Computed values

| compound | symmetry | system | functional | remark | result | experiment |
|---|---|---|---|---|---|---|
| Al7 Au3 Lu1 | R-3c | under uniaxial strain of +0.5% in the [11-20] direction | DFT (PBE) | - | volume 18.0 Å³/atom | unstrained Al7 Au3 Lu1 (R-3c): volume 17.52 Å³/atom (diffraction) |
| Al2 Ga1 Ge1 Mn2 | P4mm | +0.8% equibiaxial strain in (001) | DFT-LDA | - | density of states within about 0.2 eV of the Fermi level 0.390 states/eV per atom; spin polarisation near the Fermi level -10.42 %; largest spin moment on one atom 2.242 μB | - |
| trigonal Te | - | - | PET-OMat-S (machine-learned potential) | - | lowest optical phonon at the zone centre (negative if imaginary) 78.66 cm⁻¹ | - |
| MnCuCo2Pt2Ni2 | P4/mmm | - | r2SCAN meta-GGA | - | density of states within about 0.4 eV of the Fermi level 0.742 states/eV per atom; spin polarisation near the Fermi level -48.13 %; largest spin moment on one atom 3.706 μB | - |
| Co2 Cu1 Ru1 | P-6m2 | - | DFT (PBE) | - | density of states within about 0.2 eV of the Fermi level 0.980 states/eV per atom; mean Fermi velocity 3.160 10⁵ m/s; spin polarisation near the Fermi level -24.87 %; largest spin moment on one atom 1.266 μB; Drude plasma energy (mean over directions) 5.492 eV; Drude plasma energy (in the basal plane) 5.725 eV | - |
| ordered GeS0.5Se0.25Te0.25 | Pm | Pm configuration, 67% heteroatomic pairs | DFT-LDA | doubtful: it includes the strain energy of another functional's geometry | energy relative to the Pm order with 22% unlike pairs 0.088 meV/atom | - |
| Cr1 O6 Te1 | Pm | - | PET-OMAD-S+D3(BJ) (machine-learned potential) | - | volume 14.4 Å³/atom | - |
| Al1 Bi1 S3 | R3c | - | DFT-LDA | - | volume 20.4 Å³/atom | - |